Formula & Symmetry & Case & Functional & Remark & Result & lab value \\
\hline
Co2 Cu1 Ni2 Pd1 & P3m1 & 1/1 SL & EAM (force field) & - & C44 51.42 GPa & - \\
Bi2 Se1 Te2 & - & two-dimensional structure, bilayer, 0° twist, Te atop Bi & PBE+D3(BJ) & - & IP 5.10 eV & - \\
Mo1 S1 Te1 & - & two-dimensional structure, two monolayers stacked with a 180° twist, sulfur above molybdenum & HSEsol & doubtful & IP 3.62 eV & - \\
ordered Mo0.5W0.5SSe & P3m1 & 2/2 SL & PBE+D3(BJ) & - & ΔHf -0.79 eV/atom & - \\
Au1 Ti1 & P-3m1 & 4/4 SL & DFT-PBE & - & average volume per atom 17.7 Å3/atom & Au1 Ti1 (Pm-3m): volume 17.23 Å³/atom (diffraction) \\
ordered KCl0.5I0.25Br0.25 & P2/m & 1/1 SL & MACE-MPA-0 (machine-learned potential) & - & VRH shear modulus G 7.14 GPa; Hill-averaged Young's modulus 18.58 GPa; νH 0.301; polycrystalline longitudinal sound velocity 3.211 km s⁻¹; transverse sound velocity vt of the polycrystalline aggregate 1.712 km s⁻¹; Debye temperature derived from elastic moduli 170.9 K & - \\
GaBIn2P4 & P-4m2 & 1 + 1 superlattice & GFN1-xTB (tight binding) & - & average volume per atom 21.4 Å3/atom & - \\
Al2 La1 O6 Sc1 & P4/mmm & 1/1 SL & TPSS & - & harmonic average of the effective mass of holes over crystal directions 0.839 mₑ & - \\